Compound  Space group  Case  Functional  Remark  Result  experiment
YPb3  Pm-3m  -  PET-MAD-S 1.6 (machine-learned potential)  -  lowest optical phonon at the zone centre (negative if imaginary) 58.77 cm⁻¹  -
Al<sub>4</sub>CdP<sub>4</sub>Se  R3m, no. 160  -  hybrid DFT (HSE06)  -  formation energy -0.70 eV/atom  -
PSiV  P4/nmm, no. 129  on the lattice of TaSiP  SevenNet-l3i5 (machine-learned potential)  -  bulk modulus 146 GPa  -
Si6H16O4P2  P-1  -  rVV10  -  formation energy -0.52 eV/atom  -
Mg<sub>2</sub>N<sub>4</sub>SiSn  Aem2, no. 39  -  hybrid DFT (HSE06)  -  density 4.293 g/cm³; mean distance to the nearest neighbour 1.857 Å; lattice constant a 6.665 Å; lattice constant b 6.630 Å; lattice constant c 8.803 Å  -
GeK<sub>2</sub>PbS<sub>4</sub>Sn  Cm, no. 8  -  PET-MAD-S 1.6 (machine-learned potential)  -  lowest optical phonon at the zone centre (negative if imaginary) 32.28 cm⁻¹  -
CuCl<sub>2</sub> (copper chloride)  -  two-dimensional crystal, +1.2% uniaxial strain in its plane, at right angles to a shortest lattice vector  HSE03  -  net magnetic moment 0.33 μB/atom  -
intermetallic Ta<sub>2</sub>Mn<sub>3</sub>Al  P4/mmm, no. 123  -  DFT (r2SCAN)  -  net magnetic moment 0.86 μB/atom  -
intermetallic Pt<sub>2</sub>Al  Pnma, no. 62  +1% biaxial strain in the (100) plane  r²SCAN-L  -  density of states within about 0.4 eV of the Fermi level 0.365 states/eV per atom  -
C<sub>22</sub>H<sub>24</sub>S<sub>2</sub>  P-1, no. 2  at 1 GPa  r²SCAN+D3(BJ)  -  volume 8.5 Å³/atom  C22H24S2 (P-1) at ambient pressure: volume = 9.79 Å³/atom (300 K, diffraction)
BaBr<sub>2</sub>H<sub>4</sub>O<sub>2</sub>  C2/m, no. 12  on the lattice of SrH4O2Br2  hybrid DFT (HSE06)  -  calculated band gap 6.30 eV  -
Mo<sub>2</sub>FeB<sub>2</sub> (molybdenum iron boride)  P4/mbm, no. 127  +2.4% biaxial strain in the (110) plane  DFT-PBEsol  -  reflectance at 589 nm 59.26 %; refractive index at 589 nm 3.641; refractive index at 193 nm 1.650  -
HfMo<sub>2</sub>SnS<sub>8</sub> (hafnium molybdenum tin sulfide)  P2/m, no. 10  at 4 GPa  DFT (LDA)  -  calculated band gap 0.00 eV  -
CoAu3In3Sn  Pmm2  spins alternating (010) planes  DFT-PBEsol  -  net magnetic moment 0.00 μB/atom  -
Hf<sub>3</sub>Co<sub>2</sub>Pd<sub>2</sub>Si<sub>5</sub> (hafnium cobalt palladium silicide)  Pmm2, no. 25  -  MACE-MPA-0 (machine-learned potential)  -  formation energy -0.61 eV/atom  -
Ru5Co2  C2/m  spins 120° spiral  DFT (r2SCAN)  -  density of states within about 0.4 eV of the Fermi level 1.185 states/eV per atom; largest spin moment on one atom 1.857 μB  -
Ge<sub>2</sub>Pt<sub>2</sub>SeTe  P2<sub>1</sub>, no. 4  +2% uniaxial strain along [010]  PET-OMAD-S (machine-learned potential)  -  volume 19.6 Å³/atom  -
intermetallic Sc<sub>3</sub>Co<sub>4</sub>Hg  R-3m, no. 166  -  DFT (r2SCAN)  -  density of states within about 0.2 eV of the Fermi level 0.529 states/eV per atom  -
intermetallic VNi<sub>2</sub>  I4/mmm, no. 139  -  PET-OMat-S (machine-learned potential)  -  lowest optical phonon at the zone centre (negative if imaginary) 204.9 cm⁻¹  -
intermetallic IrRh<sub>2</sub>Pt<sub>12</sub>  I4/m, no. 87  -  AM05  -  density of states within about 0.4 eV of the Fermi level 1.548 states/eV per atom  -
intermetallic Ti<sub>6</sub>Nb<sub>3</sub>FeRu<sub>2</sub>  Cmmm, no. 65  -4.5% uniaxial strain along [100]  DFT (LDA)  -  calculated band gap 0.00 eV  -
FrRb<sub>2</sub>Ag<sub>3</sub>Sb<sub>2</sub> (francium rubidium silver antimonide)  R-3m, no. 166  -  DFT-PBEsol  -  bulk modulus 20 GPa  -
CaZrN2  R-3m  -  DFT-PBEsol  -  bulk modulus 175 GPa  -
Cd<sub>2</sub>S<sub>2</sub>Se<sub>3</sub>TeZn<sub>4</sub>  Cm, no. 8  +2% uniaxial strain along [001], other dimensions held  hybrid DFT (HSE06)  -  calculated band gap 1.65 eV  -
intermetallic MoRh<sub>6</sub>Sn  P4/mmm, no. 123  +2% biaxial strain in the (001) plane  DFT (r2SCAN)  -  calculated band gap 0.00 eV  -
AsGa<sub>2</sub>P  P-4m2, no. 115  on the lattice of In2PAs  DFT-PBEsol  without LO-TO splitting  highest zone-center phonon frequency 256 cm-1  -
Sr2TeI2  P-3m1  -  PET-OMat-S+D3(BJ) (machine-learned potential)  -  elastic constant C44 8.47 GPa; Poisson's ratio (Hill average) 0.280  -
AuGeRhS<sub>4</sub>  Imma, no. 74  -1.5% biaxial strain in the (100) plane  DFT (r2SCAN)  -  calculated smallest direct gap 0.924 eV  -
CuCoSnSe<sub>4</sub> (copper cobalt tin selenide)  Imma, no. 74  -  PET-OMat-S (machine-learned potential)  -  shear modulus (Hill average) 31.68 GPa; Young's modulus (Hill average) 82.39 GPa; Poisson's ratio (Hill average) 0.300; longitudinal speed of sound in a polycrystal 4.231 km/s; transverse speed of sound in a polycrystal 2.261 km/s; elastic Debye temperature 271.1 K  -
AgCu  P4/mmm  -2% uniaxial strain along [100]  LAK  doubtful: the k-mesh, or the interpolation on it, may be too coarse  density of states within about 0.2 eV of the Fermi level 0.270 states/eV per atom  -
MgSn4S5  I4/m  -  MACE-MPA-0 (machine-learned potential)  -  lowest optical phonon at the zone centre (negative if imaginary) -70.57 cm⁻¹  -
intermetallic TiWCo<sub>5</sub>Pt  Pmm2, no. 25  -  hybrid DFT (HSE06)  -  formation energy 0.18 eV/atom  -